Calculated properties

DFT (PBEsol) run on ZnPd₅Br₂, 2D form finished: density of states within about 0.2 eV of the Fermi level = 0.817 states/eV per atom
vdW-DF-C09 run on hexagonal TaNbN₂ (P-6m2, #187), 12 GPa finished: volume = 10.2 Å³ per atom
DFT (PBEsol) run on body-centered cubic tantalum metal finished: bulk modulus = 211 GPa; vs lab value: bulk modulus 200 GPa (bcc)
DFT-LDA run on InScN2 (P3m1), on the lattice of YScN2 finished: theoretical smallest direct gap = 1.245 eV
HSE06 hybrid DFT run on WMoSe₄, 2D form finished: theoretical smallest direct gap = 2.089 eV
DFT (PBEsol) run on monoclinic GaAlO₃ (Cm, #8), ε_biax = -2.25% in the (100) plane finished: volume = 9.8 Å³ per atom
r2SCAN meta-GGA run on Ca3O2Se (P-3m1) finished: electron effective mass = 0.50 electron masses
HSE06@PBE run on tetragonal TlNa₂AgO₂ (I4mm, #107) finished: theoretical band gap = 0.96 eV
GFN1-xTB (tight binding) run on rhombohedral SiGe (R-3m, #166) finished: shear modulus (Hill average) = 39.94 GPa, Young's modulus (Hill average) = 102.4 GPa, elastic constant C11 = 136.9 GPa, elastic constant C12 = 53.16 GPa, elastic constant C13 = 44.94 GPa, elastic constant C33 = 143.5 GPa
PBE0 run on tetragonal NaGaTe₂ (I4/mcm, #140), 1 GPa finished: theoretical smallest direct gap = 1.624 eV
DFT (PBE) run on CrFe2P (I-4) finished: formation energy = -0.31 eV per atom
GFN1-xTB (tight binding) run on spinel titanium(IV) sulfide finished: volume = 18.8 Å³ per atom; vs lab value: TiS2 (C2/m): volume 39.12 Å³/atom (diffraction)